CaBi2O5 (Cmcm); r2SCAN; 400–700 nm absorption cross section per volume of a sphere in water in the small-particle limit 7.9 μm²/μm³; 700–1350 nm absorption cross section per volume of a sphere in water in the small-particle limit 23 μm²/μm³
Mg3TiPt4 (P4/mmm, No. 123); r2SCAN (remark: metallic, and in good metals electrons carry most of the heat); B/G 2.20; compressional wave velocity 4.39 km s⁻¹; shear-wave speed c_s 2.34 km s⁻¹; average acoustic velocity 2.61 km s⁻¹; Debye temperature θ_D 312 K; glass limit of κ_lat 0.81 W/(m K)
CdMo6Se8 (R-3, No. 148); r2SCAN; formation energy per atom -0.6 eV atom⁻¹
SrB4Se7 (Pmn21, No. 31); r2SCAN; electron DOS effective mass 1.4 m_e; effective conduction band density of states (300 K) 4.4e+19 cm⁻³; energy distance from the lowest conduction band to the next 0.00 eV; hole effective mass 1.6 m_e; hole DOS effective mass 3.7 m_e; effective density of states for holes at T = 300 K 1.8e+20 cm⁻³
C18H14Cl2OTi (P-1); r2SCAN+rVV10; effective hole mass along a direction 7° from the a axis 6.5 m_e; hole effective mass at 10° from the b axis 31 m_e
Ba2Mg2Al15 (R-3m); r2SCAN; average Bader volume of Ba 25.8 Å^3; average Bader volume of Mg 6.5 Å^3; average Bader volume of Al 21.1 Å^3
CsNaHg2I6 (R-3, No. 148); r2SCAN+rVV10; average Bader volume of Cs 40.1 Å^3; average Bader volume of Na 9.9 Å^3; average Bader volume of Hg 29.5 Å^3; average Bader volume of I 52.0 Å^3
SrCu5As2 (Immm); r2SCAN; Sr 4d projected DOS at the Fermi level (states/eV per Sr atom) 0.32; Cu 3d projected DOS at the Fermi level (states/eV per Cu atom) 0.12; As 4s projected DOS at the Fermi level (states/eV per As atom) 0.026; As 4p projected DOS at the Fermi level (states/eV per As atom) 0.42
CaY2Pd3 (P4/mmm, No. 123); r2SCAN; 400–700 nm absorption cross section per volume of a sphere in water in the small-particle limit 35 μm²/μm³; 700–1350 nm absorption cross section per volume of a sphere in water in the small-particle limit 6.4 μm²/μm³
ScPdSn (P-62m, No. 189); r2SCAN; DOS(E_F) 0.59 per eV per atom
K2B12F12·2H2O (P21/c, No. 14); r2SCAN + SOC; spin-orbit-induced spin splitting in the valence band 0.00 meV; valence-band spin-splitting coefficient α 0.00 eV Å; conduction band spin-splitting energy 0.00 meV; SOC-induced spin-splitting parameter α (conduction band) 0.00 eV Å
Rb2CoBeH6 (P-3m1, No. 164); HSE06; calculated energy gap for one spin direction 4.63 eV
Ag2PdAlF6 (P-1, No. 2); r2SCAN; distance to the convex hull 60 meV/atom; cohesive energy E_c 4.06 eV atom⁻¹; volumetric mass density 6.01 g/cc
Y6Si2SbTe3 (C2/m, No. 12); r2SCAN+rVV10; mean atoms-in-molecules (AIM) charge on Y 1.72 e; mean atoms-in-molecules (AIM) charge on Si -2.16 e; mean atoms-in-molecules (AIM) charge on Sb -1.79 e; mean atoms-in-molecules (AIM) charge on Te -1.41 e
C14H34CuN4O18S2 (P-1); r2SCAN+rVV10; Cu local moment 0.75 μ_B
Nb5RuIr4 (P4/mmm, No. 123); r2SCAN; 450 nm reflectance 62 %; 550 nm reflectance 59 %; 633 nm reflectance 53 %; 650 nm reflectance 51 %
Sr2YNi2AlO7 (Ima2, No. 46); HSE06; calculated energy gap 2.8 eV
Li2Sn(OH)6·2H2O (P21/c, No. 14); r2SCAN; calculated smallest valence-to-conduction band separation at the same k-point 4.88 eV; calculated electronic band gap E_g with SOC included 4.87 eV
NaLiZnS2 (P3m1, No. 156); HSE06; calculated smallest valence-to-conduction band separation at the same k-point 3.07 eV; calculated electronic band gap E_g with SOC included 3.05 eV [expt.: NaLiZnS2 (alloy, P-3m1): band gap 3.41 eV (UV-Vis transmission)]
Sc6PdGa5 (Cmmm); r2SCAN; interband part of Im ε(ω) at a photon energy of 3 eV 14; interband part of Im ε(ω) at a photon energy of 5 eV 10
YMnAlO5 (Pbam, No. 55); r2SCAN+U; Y 4d orbital occupancy per atom 1.1; centre of gravity of the occupied Y 4d states with respect to the top of the valence band -2.76 eV; Mn 3d orbital occupancy per atom 4.8; centre of gravity of the occupied Mn 3d states with respect to the top of the valence band -3.82 eV; Al 3p orbital occupancy per atom 0.6; centre of gravity of the occupied Al 3p states with respect to the top of the valence band -3.52 eV
Sr2PtGe3 (Pmm2); r2SCAN; DOS(E_F) 0.34 per eV per atom
V2WSi2 (P4/mbm, No. 127); r2SCAN; DOS(E_F) 0.69 per eV per atom
AgCd5Cl12 (C2/m, No. 12); r2SCAN+rVV10; electron DOS effective mass 16 m_e; effective conduction band density of states (300 K) 1.7e+21 cm⁻³; splitting between the lowest CB and the next like-spin CB 2.96 eV; hole effective mass 37 m_e; in-plane m_h* 34 m_e; hole DOS effective mass 14 m_e